1. a-Al2O3 (7.2 OH/nm²), reaction C4H7O2* + H* → nPrCOOH at a full inhibitor layer of butanoic acid (bound by nPrCOOH + OH* → C4H7O2* + H2O; 4.5 per nm²), lateral cell area: 1.11 nm²: optB88-vdW//r2SCAN+rVV10 (remark: r2SCAN+rVV10 missed its lab check on layers' densities and losses; one patch of a glass that a learned potential made; other bonds change too; the slab has a lower form) reaction energy (to the separated products) 2.66 eV, desorption energy of the gaseous product 1.67 eV
2. an O vacancy in amorphous Ga-Zn oxide (Ga:Zn = 1:2), 156-atom sample no. 6: DD-PBE0 (remark: a learned potential made the glass; not checked against measurements; corrected for the glass's own relaxation) transition level below conduction band (+2/0, between each charge's most stable site) 0.91 eV
3. loss of hydrogen to the surface, cyclo[CH2CH2CH2CH2CHCH]* → cyclo[CH2CH2CH2CHCHCH]* + H*, on Si-terminated C54-TiSi2(111): harmonic transition-state theory on r2SCAN+rVV10//rev-vdW-DF2 (remark: the same calculation in rev-vdW-DF2 missed its lab check on barriers) log10 of the forward rate constant in s⁻¹ (200 °C) 3.0, log10 of the forward rate constant in s⁻¹ (300 °C) 5.0, log10 of the forward rate constant in s⁻¹ (400 °C) 6.3, log10 of the backward rate constant in s⁻¹ (300 °C, per site at unit coverages) 7.1, log10 of the reaction probability per collision from the gas (300 °C) -5.4
4. CsCl-type PdLu (Pm-3m): PBEsol lattice constant a 3.390 Å [experiment: a = 3.422 Å (diffraction)]
5. Sn_6 cluster on graphene, lowest-energy geometry found, no chemical reaction with the support: PBEsol (remark: the same calculation in r2SCAN+rVV10 missed its lab check) binding energy per atom against isolated adatoms (positive if bound) 2.48 eV, energy to detach one atom as an isolated adatom 3.44 eV, energy to split into adsorbed clusters of 4 and 2 atoms 4.37 eV, energy to split into adsorbed clusters of 3 and 3 atoms 5.02 eV
6. dissociative electron attachment to gas-phase HNO yielding NH⁻ + O: B2GP-PLYP-D3(BJ)//ωB97X-D3(BJ) (remark: not checked against measurements) thermochemical threshold energy at 0 K 4.62 eV
7. V_O + NH complex near the a-HfO2/a-In2O3 interface, 0.0 angstroms inside the HfO2 (amorphous) from interface 1: TASK (remark: one site in one model; one charge is only metastable; the glass itself may hold the carrier; the same calculation in HSE06 missed its lab check) transition level above valence band of amorphous In2O3 (+1/0) -0.01 eV
8. amorphous-phase InGaZnO4, Zn atom (bonded to 3 O and 1 H; to 4 O without the defect; 1.85 Å from the defect) at an O vacancy holding one H (charge +1; as H on metal; the missing O was bonded to 2 Ga and 1 Zn; nearest metals Ga at 1.8 Å, Zn at 2.0 Å, Ga at 2.8 Å, Zn at 3.2 Å and In at 3.3 Å): r2SCAN (remark: not checked against measurements; a learned potential made the glass; without the cell's charged background, about 0.2 eV higher per unit of positive charge; with the core hole its sign may differ) initial-state Zn 1s binding-energy shift (relative to its element's mean in the defect-free film) 1.04 eV, initial-state Zn 1s binding-energy shift (relative to the same atom without the defect) 0.99 eV